Computed values

[r2SCAN] Sc2Ti2O7 in Fd-3m: a = 9.818 Å, density = 4.178 g/cm³, nearest-neighbor distance averaged over all atoms = 1.987 Å
[r2SCAN] LuScTa2O8 in P2, -0.75% (100) biaxial strain: a = 4.957 Å, cell parameter along the b axis = 5.668 Å, cell length c = 5.141 Å, density = 8.168 g/cm³, nearest-neighbor distance averaged over all atoms = 1.963 Å, shortest bond length from Sc to its first coordination sphere = 2.110 Å
[PBEsol] SbAl4BAs6 in P3m1: average volume per atom = 23 Å^3/atom
[PBEsol+DMFT] ZrMnGaC in P-6m2: largest lasting magnetic moment of any d shell in the paramagnetic regime = 0.968 Bohr magnetons, largest instantaneous d-shell magnetic moment = 2.135 Bohr magnetons, QP mass enhancement = 1.911
[HSE06] K2Li4LuScSb4 in C2/m: calculated minimum vertical band gap = 1.008 eV
[RPA@r²SCAN] PdTe in P6_3mc: energy difference ΔE with respect to the P63/mmc phase = 286.5 meV per atom
[r²SCAN-L] cinnabar-type HgO, +1.5% (10-10) biaxial strain (remark: doubtful): hole effective mass mh* harmonically averaged over directions = 2.098 m0
[r2SCAN] Mn4FeGa in C2/m: electronic density of states near the Fermi level (within about 0.2 eV) = 0.695 states/eV per atom, spin polarization near the Fermi level = -52.78 %, largest single-site spin moment (m_max) = 3.604 Bohr magnetons
[r2SCAN] In3Ga5N5As3 in Pmm2: density = 6.146 g/cm³, nearest-neighbor distance averaged over all atoms = 2.167 Å, a = 3.588 Å, cell parameter along the b axis = 3.649 Å, cell length c = 20.39 Å, avg. NN distance at the N site (4 neighbors) = 2.090 Å
[PBEsol] VAl2Fe in Cmme: density = 5.186 g/cm³, nearest-neighbor distance averaged over all atoms = 2.533 Å, a = 5.582 Å, cell parameter along the b axis = 6.576 Å, cell length c = 5.609 Å
[r2SCAN] SrAl2SnO6 in R32 (remark: doubtful): hole effective mass mh* harmonically averaged over directions = 2.175 m0
[PBEsol+D3(BJ)] paraguanajuatite (Bi2Se3), -1.5% uniaxial deformation along [1-100]: calculated minimum vertical band gap = 0.414 eV; vs observed: unstrained Bi2Se3 (rhombohedral alpha, R-3m): band gap 0.35 eV